Computed values

When TiSi2-type TiGe2 (-0.5% biaxial strain in the (010) plane) is calculated with HSE06, the DOS within ~0.2 eV of E_F is 0.268 states/eV per atom, the strain energy is 0.912 meV atom⁻¹ and the average in-plane stress (tensile positive) is -1.876 GPa.

We ran vdW-DF-C09 on SnGeSTe (Pm) (+3% uniaxial strain along [010]) and found that its computed energy band gap is 0.51 eV.

When Al3Cu3Ir2 (No. 156) (+1.5% biaxial strain in the (0001) plane, other dimensions held) is calculated with r2SCAN, the DOS within ~0.2 eV of E_F is 0.291 states/eV per atom.

We ran r2SCAN+D3(BJ) on PoPBr (No. 156) and found that its bulk modulus B is 29 GPa.

We ran LDA on tetragonal TiSrO3 (-3% biaxial strain in the (001) plane) and found that its average volume per atom is 11.1 Å3/atom. When unstrained TiSrO3 (I4/mcm) is measured, the volume is 11.84 Å³/atom (diffraction).

We ran HSE06 on Nb2Cd2O7 (No. 12) (on the lattice of Mg2Nb2O7) and found that its computed minimum vertical band gap is 4.732 eV.

When SnTe2 (No. 186) (-3% biaxial strain in the (0001) plane) is calculated with SCAN, the DOS within ~0.2 eV of E_F is 0.390 states/eV per atom.

We ran PET-OMat-S (machine-learned potential) on AlAgY (No. 44) and found that its G_H is 38.36 GPa, its Young's modulus (Voigt–Reuss–Hill average) is 97.86 GPa, its Voigt-Reuss-Hill Poisson ratio ν_VRH is 0.276, its polycrystalline longitudinal elastic wave velocity v_l is 4.663 km/s, its transverse wave speed c_T in a polycrystalline solid is 2.596 km/s and its elastic-constant Debye temperature T_D is 308.3 K.

When SnNiPd (No. 189) is calculated with r2SCAN, the formation energy from the elements is -0.25 eV atom⁻¹.

When BiNbO4 (Cmc21) (-1% uniaxial strain along [010]) is calculated with r2SCAN (remark: doubtful: the result may have an error that comes from the set-up or the analysis), the electron effective mass m* is 0.85 m_e.

We ran mBEEF on Y3C2 (No. 166) (at 1.5 GPa) and found that its DOS within ~0.2 eV of E_F is 0.273 states/eV per atom.

When GaAlSc5N7 (No. 160) (-1.5% biaxial strain in the (0001) plane) is calculated with PBEsol, the strain energy is 8.119 meV atom⁻¹ and the average in-plane stress (tensile positive) is -8.188 GPa.